Simulation summary

With PET-MAD-S 1.6+D3(BJ) (machine-learned potential), we obtain for Al$_{4}$AsGaP$_{4}$ (R3m) a V/N of 20.6 Å3/atom.
Calculations on BiSbSeTe$_{2}$ (Pm) with PBE+D3(BJ) yield a V/N of 31.0 Å3/atom.
With GGA-PBEsol, we obtain for PtNiSi (F-43m) a V/N of 13.7 Å3/atom.
With SevenNet-0 (machine-learned potential), we obtain for Br$_{2}$Cl$_{4}$CsRbSn (I$\bar{4}$m2) a V/N of 35.0 Å3/atom.
With GGA-PBE, we obtain for Ga$_{2}$PSb (R3m) a V/N of 25.3 Å3/atom.
With GGA-PBE, we obtain for rock-salt NaBr (Fm-3m) a V/N of 27.5 Å3/atom. As measured, it has a volume of 26.65 Å³/atom (305 K, diffraction).
With PBE+D3(BJ), we obtain for NbSe$_{2}$SnTe$_{2}$ (P2/m) a V/N of 26.4 Å3/atom.
With r2SCAN meta-GGA, we obtain for Mo3CrN4 (P-6m2) (remark: doubtful) a V/N of 9.5 Å3/atom.